DFT results

crystal  space group  system  method  remark  work function [eV]  measured
sudburyite (PdSb)  P6$_{3}$/mmc  (11-20) surface plane, 6.1 Å thick  optB88-vdW  -  4.6  -
Al$_{2}$CuNi(110) surface  P4/mmm  4.1 Å thick  PBE  -  4.6  -
SnCa(010) surface  Cmcm  22.9 Å thick  PBEsol  -  2.6  -
TaSiC2  P3m1  (11-20) surface, 8.0 Å film  LDA  -  4.2  -
WTiSi$_{4}$(110) surface  F222  4.0 Å thick  PBEsol  -  4.2  -
WTaC(11-20) surface  P3m1  7.7 Å thick  r²SCAN+rVV10  -  4.0  -
SnO$_{2}$  -  thin film exposing the (010) face, ~12 Å thick, outermost O replaced by Se  PBE  -  4.7  -
MoTiSi$_{2}$(010) surface  P-6m2  4.4 Å thick  LDA  -  3.9  -
Te  -  thin film exposing the (0001) face, ~12 Å thick, outermost Te replaced by Se  HSE03  doubtful: this k-mesh is coarse for a metal  6.0  -
Al$_{4}$Ba(100) surface  I4/mmm  11.3 Å thick  r2SCAN  -  3.5  -
PtTe  R-3m  two-dimensional structure, 1-layer-thick film  PBE  -  4.5  -
AlMoB MAB phase(001) surface  -  6.2 Å thick  WC  -  4.2  -
BaSi  -  (100) film, about 7 Å thick  PBEsol  -  3.1  -
Ti3Nb2N5  Immm  (001) surface, 22.8 Å film  PBEsol  -  3.6  -
Mo$_{3}$Ta$_{2}$(010) surface  Fmmm  6.9 Å thick  r2SCAN  -  4.8  -
Zr$_{2}$HfCN$_{2}$(110) surface  I4mm  4.6 Å thick  PBE  -  2.6  -
α-MoSi$_{2}$(001) surface  -  7.9 Å thick  LDA  -  4.6  MoSi2 (I4/mmm): work function 4.73 eV
TiTaNbC3  I4mm  (110) surface, 8.9 Å film  PBEsol  -  3.8  -
MnAlGe  -  (100) film, about 8 Å thick, with Cr for the outermost Mn  RPBE  -  4.1  -
CSi$_{3}$(11-20) surface  R3m  5.0 Å thick  PBEsol  -  5.1  -
tetragonal CsO2  I4/mmm  (100) surface, 11.2 Å film  PBE+D3  -  3.7  -
Ni$_{5}$Ba$_{2}$Ge$_{4}$(100) surface  C2/m  16.2 Å thick  r2SCAN  -  2.9  -
NiSi2  -  (111) film, about 9 Å thick, with V for the outermost Si  PBE  -  3.9  -
C  R-3m  sheet, 1 layer  LDA  doubtful  4.5  C (graphene, P63/mmc): work function 4.34 eV (monolayer, film)